We ran HSE06+D3(BJ) on substitutional zirconium on the tungsten site in tungstenite (tungsten disulfide) in P63/mmc (sublattice concentration 1/8) (remark: doubtful: the moment doesn't fit the electron count, so bands are partly filled on this k-mesh) and found that its calculated maximum bandgap in the neighbourhood of the Fermi energy is 0.475 eV, its calculated HOMO-LUMO gap is 0.000 eV, its total magnetic moment per cell is 1.5 Bohr magnetons and its maximum local spin moment is 0.233 Bohr magnetons. In the lab, WS2 (layered van der Waals crystal, P63/mmc) shows a band gap of 1.4 eV (300 K, ionic liquid-gated ambipolar transistor transfer curves).